DFT results

NaBC [P63/mmc] (-1.5% biaxial strain in the (0001) plane) was studied in r2SCAN+D3(BJ)-ATM, where its volume equals 9.1 Å³ per atom.

Pt2Cu3Al3 [P-62m] was studied in EAM (force field), where its volume equals 14.3 Å³ per atom.

Within SG4, CuInGe2O6 [#146] is found to have a volume of 10.2 Å³ per atom.

Within PET-OMat-S (machine-learned potential), ZrV3C4 [#25] (remark: doubtful: it relaxed to a cell whose proportions differ from the given one's by over 8%) is found to have a volume of 12.5 Å³ per atom.

L12 TiNi3 [#221] was studied in PET-OMat-S (machine-learned potential), where its volume equals 11.7 Å³ per atom. Measurements on TiNi3 (P63/mmc) find a volume of 11.67 Å³/atom (diffraction).

YBi3O4Se2 [#38] (under biaxial strain of -1% in the (001) plane) was studied in PET-MAD-S 1.6 (machine-learned potential), where its volume equals 18.1 Å³ per atom.

Within MACE-MPA-0 (machine-learned potential), BaRuIrGe2 [#22] is found to have a volume of 21.8 Å³ per atom.

Ag2CaCl4 [C2/m] was studied in MACE-MPA-0 (machine-learned potential), where its volume equals 27.6 Å³ per atom.

Within PET-OMAD-S (machine-learned potential), B2 VRu [#221] (under uniaxial strain of +4.5% in the [111] direction) is found to have a volume of 13.3 Å³ per atom. In experiments on unstrained VRu (Pm-3m), the volume is 13.37 Å³/atom (diffraction).

LaBr3 [#63] was studied in rVV10, where its volume equals 31.2 Å³ per atom. When LaBr3 (P63/m) is measured, the volume is 30.98 Å³/atom (diffraction).

Within HISS, CrB-type ScSi (under uniaxial strain of -1% in the [010] direction) is found to have a volume of 17.7 Å³ per atom.

SrMgCuSi2 [#119] was studied in r2SCAN+D3(BJ)-ATM, where its volume equals 19.3 Å³ per atom.

Within r2SCAN+D4, Cs2K2H3Br [#47] is found to have a volume of 33.2 Å³ per atom.

LaPb3 [#166] was studied in HISS, where its volume equals 30.0 Å³ per atom. Measurements on LaPb3 (Pm-3m) find a volume of 29.52 Å³/atom (diffraction).

Within PET-OMat-S (machine-learned potential), Cd5Sn3Se8 [#166] (under biaxial strain of +1.5% in the (0001) plane) is found to have a volume of 25.7 Å³ per atom.

BiSBr [#11] (under biaxial strain of +1.6% in the (100) plane) was studied in r2SCAN+D3(BJ), where its volume equals 30.6 Å³ per atom. Measurements on unstrained BiSBr (Pnma) find a volume of 26.00 Å³/atom (diffraction).

K2BaCdBiSb [#24] was studied in SevenNet-l3i5 (machine-learned potential), where its volume equals 40.5 Å³ per atom.

Within PBEsol, Hf3ZrCN3 [#107] is found to have a volume of 11.7 Å³ per atom.

Within PBEsol+D3, ordered Cs0.5Rb0.5HCl2 [#97] is found to have a volume of 26.9 Å³ per atom.

Within PBEsol, η-Mn3N2 [I4/mmm] is found to have a volume of 9.2 Å³ per atom.

Within vdW-DF3-opt1, T′-La2CuO4 [#139] (under biaxial strain of +1% in the (001) plane) is found to have a volume of 14.4 Å³ per atom. Measurements on unstrained La2CuO4 (Cmce) find a volume of 13.58 Å³/atom (diffraction).

Ca2ScNbO6 [#148] was studied in vdW-DF3-opt2, where its volume equals 12.4 Å³ per atom.

Within LDA, ordered ScSi0.5Ge0.5Se3 [#146] (under biaxial strain of -4.5% in the (0001) plane) is found to have a volume of 21.6 Å³ per atom.

1T-NbSe2 (under 8 GPa) was studied in r2SCAN+D3(BJ), where its volume equals 19.3 Å³ per atom. When NbSe2 (P-6m2) at ambient pressure is measured, the volume is 21.56 Å³/atom (diffraction).

Within TM, Pt5InAs [P4/mmm] is found to have a volume of 16.2 Å³ per atom.

Within HSE06, CuAl2AsS2 [#119] is found to have a volume of 20.0 Å³ per atom.

Within Stillinger-Weber (force field), ordered ZnS0.8Se0.2 [#44] is found to have a volume of 20.5 Å³ per atom.

Y2FeZnC [#123] (under uniaxial strain of +1.2% in the [110] direction) was studied in vdW-DF3-opt1, where its volume equals 17.5 Å³ per atom.

Within PBEsol, ordered BeS0.5Se0.5 [#122] is found to have a volume of 15.5 Å³ per atom.

Within PBEsol, RuO2 [#136] (under biaxial strain of +2% in the (110) plane) is found to have a volume of 10.6 Å³ per atom. Experiment gives unstrained RuO2 (P42/mnm) a volume of 10.45 Å³/atom (diffraction).

ZrW5N6 [#164] was studied in PET-OMAD-S (machine-learned potential), where its volume equals 10.3 Å³ per atom.

ordered Mg0.5Zn1.5Cu [#191] was studied in r²SCAN, where its volume equals 14.7 Å³ per atom.